GaBNP (Cmm2) | rVV10 | CBM effective mass 0.41 m_e
Cd3ZnSTe3 (R3m) | EV93 | CBM effective mass 0.14 m_e
CrGaF6 (P3) | vdW-DF2 | CBM effective mass 3.10 m_e
Sc2TaNbO8 (Pnc2), (001) biaxial strain, ε∥ = +2.4%, ε⊥ = 0 | r2SCAN meta-GGA (remark: doubtful) | CBM effective mass 1.39 m_e
lonsdaleite silicon, [0001]–[1-100] shear strain: +1.5% | DFT-LDA (remark: doubtful: the gap is so narrow that the bands may be inverted) | CBM effective mass 0.27 m_e [measured: unstrained Si (Fd-3m): electron mass 0.26 mₑ (a conductivity mass)]
cubic cadmium selenide (F-43m), (110) biaxial strain, ε = +2.4% | HSE06 hybrid DFT | CBM effective mass 0.11 m_e [measured: CdSe (F-43m): electron mass 0.119 m_e (film, doped, 10.5 nm, 4.2 K, cyclotron resonance)]
tetragonal CHN (I4mm), at 1 GPa | rVV10 (remark: doubtful: two programs disagree under rVV10) | CBM effective mass 0.99 m_e
Ba2GaO3Br (P4/nmm), pressurized to 6 GPa | HSE06 hybrid DFT | CBM effective mass 0.39 m_e